In experiments on FeO (R-3m), the volume is 10.04 Å³/atom (12 K, diffraction).
Q: What does r²SCAN+U give for tetragonal FeO (space group I4_1/a)?
A: The cell volume per atom is 10.3 Å³/atom.

Q: What does r2SCAN give for orthorhombic Ca2Co2SiC (space group Immm)?
A: The bulk modulus K is 99 GPa.

In the lab, Rb2MnS2 (Ibam) shows a volume of 29.44 Å³/atom (diffraction).
Q: What does r2SCAN give for Rb2MnS2 (space group P42/mcm)?
A: The cell volume per atom is 29.5 Å³/atom.

Task: estimate the DD-r²SCANH with spin-orbit coupling result for monoclinic Pb3(CO3)2F2 (space group C2).
Answer: DD-r²SCANH direct–fundamental gap difference E_g,dir − E_g 0.13 eV

Q: What does HSE06 give for orthorhombic TlInF4 (space group Pmma)?
A: The total magnetic moment per atom is 0.00 μB per atom.

Q: What does r2SCAN give for orthorhombic KO3 (space group Cmcm) (remark: the magnetic order is undecided)?
A: The total magnetic moment per atom is 0.00 μB per atom.

As measured, AgIO3 (Pca21) has a band gap of 3.4 eV (approximate value).
Task: estimate the HSE06 result for rhombohedral AgIO3 (space group R-3).
Answer: calculated energy band gap 3.32 eV

Task: estimate the HSE06 result for Mg2ZnWO6 (space group R3).
Answer: cell volume per atom 10.5 Å³/atom

Task: estimate the PBEsol, on the structure from r²SCAN+U result for KFeO2 (space group Pna21).
Answer: electronic part of the relative permittivity from the PBEsol functional 6.28

Q: What does a learned potential, which relaxed it where DFT didn't give for monoclinic Re2O7 (space group P2/c)?
A: The MLIP-relaxed volume is 15.26 Å³/atom, the formation energy E_f from a purely MLIP-based relaxation is -1.459 eV/atom and the MLIP hull distance at the MLIP-optimized geometry is 35 meV atom⁻¹.

Task: estimate the a test of r²SCAN's magnetic order (no splitting calculated) result for SrMgMnSb2 (space group C2).
Answer: HSE06-calculated average altermagnetic (AM) splitting of opposite-spin bands 0.000 eV

Task: estimate the r2SCAN result for tetragonal BaLa2Ti2O7 (space group I4/mmm).
Answer: calculated energy band gap 0.00 eV

Task: estimate the r2SCAN result for BaGaSn2 (space group I4/mmm).
Answer: total magnetic moment per atom 0.00 μB per atom

In the lab, Li8Pb3 (R-3m) shows a volume of 19.03 Å³/atom (diffraction).
Q: What does r2SCAN give for Li8Pb3 (space group R-3m)?
A: The cell volume per atom is 18.9 Å³/atom.

When K2MoO4 (C2/m) is measured, the volume is 18.21 Å³/atom (diffraction).
Q: What does HSE06 give for cubic K2MoO4 (space group Fd-3m)?
A: The cell volume per atom is 17.8 Å³/atom.

Q: What does PBEsol+DMFT at 1200 K, paramagnetic give for monoclinic La2AlVO6 (space group P2_1/c) (double counting: following, kelvin: 1200)?
A: The DMFT-calculated electronic gap of the paramagnet is 0.4 eV, the maximum single-axis long-lived local moment of the paramagnetic phase from DMFT is 1.9 μB and the largest instantaneous local magnetic moment along one axis from DMFT is 2.11 μB.